Calculated properties

ordered Ba<sub>0.5</sub>Sr<sub>0.5</sub>HfO<sub>3</sub> (Cmmm, no. 65) by DFT-PBE → volume 15 Å³ per atom
PtNiSi<sub>2</sub> (Pmc2<sub>1</sub>, no. 26), +1.2% uniaxial strain along [010] by DFT (r2SCAN) → volume 14 Å³ per atom
TlInV<sub>2</sub>O<sub>6</sub> (R3, no. 146) by PET-OMat-S (machine-learned potential) → volume 25 Å³ per atom
TiNbCuRuAl<sub>4</sub> (P-4m2, no. 115), +1.5% uniaxial strain along [100] by PET-OMAD-S (machine-learned potential) → volume 15 Å³ per atom
ordered CuIn<sub>0.5</sub>Al<sub>0.5</sub>O<sub>2</sub> (Imm2, no. 44), -1% biaxial strain in the (100) plane by DFT-PBE → volume 12 Å³ per atom
PtFe (R-3m, no. 166) by CHGNet 0.3.0 (machine-learned potential) → volume 14 Å³ per atom; vs lab value: PtFe (P4/mmm): volume 13.70 Å³/atom (diffraction)
PbAs<sub>2</sub>Sb<sub>2</sub>O<sub>9</sub> (I4/mmm, no. 139) by DFT-PBE → volume 15 Å³ per atom
BiVO<sub>4</sub> (P-4m2, no. 115), at 20 GPa by rev-vdW-DF2 (remark: doubtful) → volume 10 Å³ per atom; vs lab value: BiVO4 (Pbcn) at ambient pressure: volume 13.51 Å³/atom (diffraction)
VAlO<sub>3</sub> (R32, no. 155), +0.5% biaxial strain in the (0001) plane by DFT-PBEsol → volume 9 Å³ per atom
W<sub>5</sub>Ta (Cmmm, no. 65) by PET-OMat-S (machine-learned potential) → volume 16 Å³ per atom
Ti<sub>2</sub>VCu<sub>3</sub> (P3m1, no. 156) by PET-OMat-S (machine-learned potential) → volume 14 Å³ per atom
NaLaW2O8 (I-4), +2% uniaxial strain along [001] by PET-OMat-S (machine-learned potential) → volume 15 Å³ per atom